InGaSSe2 in P3m1, on the lattice of InSbSSe2 | HSE12s | computed Eg (direct): 1.187 eV
C4H3N3 in Pc | HSE06+D3 | computed Eg (direct): 5.635 eV
TlPtBiO6 in P312 | HSE (remark: doubtful) | computed Eg (direct): 1.213 eV
BiSeBr in P3m1 | OFR2 | computed Eg (direct): 1.429 eV [experiment: BiSeBr (Pnma): smallest direct gap 1.54 eV (film, room-temperature photoluminescence peak)]
C26H12Se8 in P-1, with the lattice vectors of C26H12S8 | DD-RSH-CAM | computed Eg (direct): 2.318 eV
CBr2Se4 in Pna21, -0.75% uniaxial strain parallel to [010] | DSH | computed Eg (direct): 3.085 eV
theta-Al2O3 in C2/m, shear strain of +3.38% between the [100] and [010] directions | HSE | computed Eg (direct): 6.868 eV | hole conductivity effective mass (directional harmonic mean): 4.287 m_0 | strain energy: 4.389 meV per atom | stress in shear: 4.470 GPa [experiment: unstrained Al2O3 (α, R-3c): band gap 8.7 eV (single crystal)]
ordered Sn0.25Ge0.125Si0.625 in Cmm2 | B3PW91 | computed Eg (direct): 1.126 eV
In3AlGaPAs4 in C2 | GLLB-SC | computed Eg (direct): 0.912 eV
Ba2BiTaO6 in C2/m, under biaxial strain of +1.5% in the (010) plane | HSE | computed Eg (direct): 3.554 eV | strain energy: 4.821 meV per atom | average of the two in-plane principal stresses (tension taken as positive): 3.478 GPa [experiment: Ba2BiTaO6 (R-3): band gap 3.2 eV (film, 40 nm, optical absorption)]
PbSnBeSe3 in I4mm | HSE | computed Eg (direct): 0.907 eV
Fe3AlInSi3 in P-1 | GW (G0W0@HSE06) | computed Eg (direct): 1.179 eV
SnSe2 in R-3m, with the lattice vectors of PtSe2 | HSE | computed Eg (direct): 1.336 eV [experiment: unstrained SnSe2 (P-3m1): smallest direct gap 1.62 eV (optical measurement)]
AuZnInSe3 in Cm, on the lattice of AgZnInSe3 | PBEsol0 | computed Eg (direct): 0.633 eV
Cd3Be2Se4Te in Imm2 | HSE | computed Eg (direct): 1.598 eV | hole conductivity effective mass (directional harmonic mean): 0.526 m_0
Rb2LiAuH6 in I4/mmm, -0.5% uniaxial strain along [100] | TASK | computed Eg (direct): 3.825 eV
AgCuInGaSe4 in I-4, +3% biaxial strain in the (100) plane | HSE | computed Eg (direct): 0.973 eV | strain energy: 8.101 meV per atom | average of the two in-plane principal stresses (tension taken as positive): 1.735 GPa
SrRuO3 in P21/m | SCAN+rVV10 | computed Eg (direct): 0.796 eV
Y2SeO6 in I-42m | evGW@r2SCAN | computed Eg (direct): 7.542 eV
SbCl3 in Ama2 | LDA | computed Eg (direct): 2.850 eV
Ti4SnS10 in C2/m, under biaxial strain of +1.2% in the (001) plane | LDA (remark: doubtful: the gap is so narrow that the bands may be crossed or inverted) | computed Eg (direct): 0.161 eV
C2N4O4Te3 in C2/c | r²SCAN | computed Eg (direct): 0.897 eV
MgGeZnSe3 in P3m1, under 1.5 GPa | HSE | computed Eg (direct): 1.565 eV
As2S3 in P-1, +1.5% uniaxial strain along [010], other dimensions held | sX-LDA | computed Eg (direct): 2.648 eV [experiment: unstrained As2S3 (phase not stated): smallest direct gap 2.8 eV (single crystal, absorption)]
Na2InScSe4 in I-4 | N12-SX (remark: doubtful: it relaxed to a cell whose proportions differ from the given one's by over 8%) | computed Eg (direct): 3.405 eV
N3Br in Cmc21, under 4 GPa | SOGGA11-X | computed Eg (direct): 4.953 eV
K2ZnS2 in Ibam | HSE | computed Eg (direct): 3.830 eV [experiment: band gap 3.9 eV (powder, diffuse reflectance)]
Na2HCl in P4/mmm | HSE | computed Eg (direct): 4.949 eV | median energy of optical transitions: 8.902 eV
NaMg2AlSeS3 in Cm, +1% biaxial strain in the (010) plane | CAM-B3LYP | computed Eg (direct): 6.974 eV
chalcopyrite MgGeAs2, under biaxial strain of -1.2% in the (100) plane | HSE | computed Eg (direct): 1.595 eV | hole conductivity effective mass (directional harmonic mean): 0.206 m_0 | strain energy: 2.055 meV per atom | average of the two in-plane principal stresses (tension taken as positive): -1.086 GPa
MgHg2Zn3Se6 in Pmm2 | GW (G0W0@r2SCAN) | computed Eg (direct): 1.429 eV | median energy of optical transitions: 5.804 eV
HfSiO4 in Cmmm, -2.4% biaxial strain in the (010) plane | mBJ | computed Eg (direct): 3.699 eV